{"compound": "TiSeTe", "space_group": "P3m1", "method": "r2SCAN+rVV10", "mean density of states in a window of roughly ±0.2 eV centred on EF [states/eV per atom]": 0.350, "Fermi-surface average of vF [10⁵ m/s]": 3.967}
{"compound": "Mn3Co6Ga2Ge", "space_group": "P-3m1", "method": "MACE-MPA-0 (machine-learned potential)", "incompressibility [GPa]": 177}
{"compound": "modderite (cobalt monoarsenide)", "method": "GGA-PBE", "density ρ [g/cc]": 8.275, "mean nearest-neighbor separation [angstrom]": 2.307, "lattice parameter along the a axis [angstrom]": 5.316, "unit-cell parameter b [angstrom]": 3.472, "unit-cell edge length c [angstrom]": 5.821, "mean distance between the cobalt site and the 6 closest atoms [angstrom]": 2.413, "measured": "density = 8.22 g/cm³ (300 K), a = 5.286, b = 3.488, c = 5.867 Å (diffraction, on the paper's own axes)"}
{"compound": "ordered Zn₀.₅Cd₀.₅Te", "space_group": "P4̄m2", "method": "PBE0@PBE", "calculated minimum vertical band gap [eV]": 2.450}
{"compound": "manganese monosulfide", "space_group": "P6₃/mmc", "system": "-2.4% uniaxial strain along [11-20]", "method": "HSE03", "total magnetic moment per atom [μB per atom]": 0.00}
{"compound": "TiTlCsF₆", "space_group": "P3m1", "system": "-3% uniaxial strain along [11-20], other dimensions held", "method": "GGA-PBE", "remark": "doubtful", "conduction-band effective mass [m_0]": 7.29}
{"compound": "AlBP₂", "space_group": "C2/m", "method": "PET-OMAD-S (machine-learned potential)", "remark": "doubtful: it includes the strain energy of another functional's geometry", "formation energy per atom [eV atom⁻¹]": -0.04}
{"compound": "PtSn₂Se₆", "space_group": "P3̄m1", "method": "PBE+D3(BJ)", "volume per atom [Å3/atom]": 23.4}
{"compound": "Co₄NbTi", "space_group": "F4̄3m", "method": "GGA-PBEsol", "formation energy per atom [eV atom⁻¹]": -0.27}
{"compound": "In₄Cu₃Au", "space_group": "P2/m", "method": "PW91", "calculated bandgap energy [eV]": 0.00}
{"compound": "8H-SiC", "space_group": "P63mc", "system": "-0.5% uniaxial strain along [1-100]", "method": "GGA-PBE", "lattice parameter along the a axis [angstrom]": 3.084, "unit-cell edge length c [angstrom]": 20.25, "density ρ [g/cc]": 3.183, "mean nearest-neighbor separation [angstrom]": 1.890, "d_min(C–first shell) [angstrom]": 1.889, "first-shell C bond distance (max.) [angstrom]": 1.903, "measured": "unstrained SiC (8H1 (ccch stacking), P63mc): a = 3.079, c = 20.147 Å; unstrained SiC (phase not stated): density = 3.22 g/cm³ (true density)"}
{"compound": "ordered In₀.₈Al₀.₂Sb", "space_group": "R3m", "method": "rev-vdW-DF2", "volume per atom [Å3/atom]": 35.3}